## orthorhombic ZnGeN2 [Pna21], (100) surface, 8.2 Å film
PBEsol results
mean NN distance: 1.845 Å
extent of the slab's atomic coordinates along the surface normal: 6.627 Å
shortest interatomic distance: 1.774 Å

## orthorhombic MgBe₄SSe₄ [Imm2], S-site P, 1/5 substitution
PBEsol results
total spin moment per cell: 1 Bohr magnetons
largest local spin magnetic moment μ_spin: 0.217 Bohr magnetons

## trigonal TaSi₅C₆ [P3m1], C-site P (site 1 of 6), 16.7% P doping
PBE results
remark: doubtful: the average over energy may be far from the value at the Fermi level itself, and can even change the other way
density of states within about 0.4 eV of the Fermi energy: 0.176 states/eV per atom

## monoclinic GaAl₂P₃ [Cm]
PBE results
lattice parameter a: 20.18 Å
b-axis length: 3.889 Å
unit cell dimension c: 6.388 Å
β angle of the conventional unit cell: 90.01 °

## gamma′-Cu₃Al (001), 4.6 Å thick film
r2SCAN results
remark: doubtful: it includes the strain energy of another functional's geometry
surface energy σ: 1.5 J/m²

## rhombohedral ordered Ga₀.₅Al₀.₅P [R3m], neutral interstitial Ga, 28 atoms per supercell
PBE results
largest host-atom relaxation distance: 0.289 Å

## YPbPS, (110) surface slab, film thickness ~12 Å, plane indexed on the ordered lattice
PBEsol results
remark: doubtful
density of states within about 0.2 eV of the Fermi energy: 0.077 states/eV per atom

## 2H-WS2 [P63/mmc], sheet, 3 layers
rev-vdW-DF2 results
average electron effective mass: 0.59 m_e

## rhombohedral aluminum carbide [R3̄m], Al-site Ge (site 1 of 2), 1/16 substitution
HSE06 results
calculated largest E_g near the Fermi energy: 1.954 eV
calculated HOMO-LUMO energy gap ΔE_HL: 0.000 eV
lab value: undoped Al4C3 (R-3m): band gap 3.0 eV (approximate value)

## tetragonal In₂GaAlP₄ [P4̄m2], Al-site Cd, 1/4 substitution
r2SCAN results
calculated largest E_g near the Fermi energy: 1.559 eV
calculated HOMO-LUMO energy gap ΔE_HL: 0.000 eV
lab value: undoped Al0.25Ga0.25In0.5P (alloy, F-43m): band gap 2.25 eV (disordered alloy, at direct-indirect crossover composition)

## rhombohedral ordered Mg₀.₆Zn₀.₄O [R3̄m], neutral Mg vacancy (site 1 of 2), 40 atoms per supercell, pure elements as reference
MACE-MPA-0 (machine-learned potential) results
formation enthalpy: 5.5 eV

## orthorhombic CoPt (001) [Pmma], 9.1 Å thick film
PBEsol results
WF: 5.4 eV

## ordered W₀.₅Mo₀.₅Se₂, ultrathin sheet
HSE06@PBE results
calculated band gap: 2.1 eV

## rhombohedral graphite (C) [R-3m], sheet, 3 layers
r2SCAN results
remark: doubtful
WF: 4.4 eV
lab value: C (graphene, P63/mmc): work function 4.5 eV (monolayer, UPS)

## rhombohedral aluminum sulfide (0001) [R3̄c], 10.9 Å thick film
WC results
remark: doubtful: it includes the strain energy of another functional's geometry
surface energy σ: 0.3 J/m²

## orthorhombic sodium lanthanum titanate [Amm2]
MACE-MPA-0 (machine-learned potential) results
average volume per atom: 12 Å3/atom

## wurtzite zinc oxide (101̄0) [P6₃mc], 5.6 Å thick film
PBE+rVV10L results
ionization potential (IP): 5.8 eV
lab value: ionisation energy 7.82 eV ((10-10) face)

## Cd4S2SeTe [Cm], (010) surface, 6.4 Å film
HSE06@PBE results
electron affinity χ: 3.8 eV

## orthorhombic indium monoselenide (010) [Pnnm], 11.1 Å thick film
PBEsol results
surface energy σ: 0.6 J/m²

## monoclinic Ga₂AlSb₂As [Cm]
r2SCAN results
reciprocal of the direction-averaged inverse hole effective mass: 0.119 m_e

## monoclinic ordered Sn₀.₂Si₀.₃Ge₀.₅ [C2]
PBE+D3(BJ) results
remark: doubtful: it includes the strain energy of another functional's geometry
formation energy from the elements: 0.0 eV atom⁻¹

## β-SbO2 [C2/c], (001) surface, 11.7 Å film
PBEsol results
surface energy σ: 1.6 J/m²

## orthorhombic ordered Ta₀.₅Nb₀.₅N (100) [Imm2], 8.7 Å thick film
PBEsol results
WF: 4.8 eV

## rhombohedral ScTiN₂ [R3̄m], neutral antisite Ti on the Sc sublattice, 28 atoms per supercell
PBE results
density of states within about 0.4 eV of the Fermi energy: 0.321 states/eV per atom